Calculated properties

| Formula | Symmetry | Case | Functional | Theoretical minimum direct band gap [eV] | measured |
|---|---|---|---|---|---|
| w-BN | P63mc, #186 | [11-20] axis strained uniaxially by +1.2% | DFT (r2SCAN) | 8.819 | BN (hexagonal (layered), P63/mmc): smallest direct gap 6.42 eV (film, 300 K, photocurrent excitation spectroscopy) |
| Ca1 Co1 H6 Na1 | F-43m, #216 | - | SCAN0 | 6.046 | - |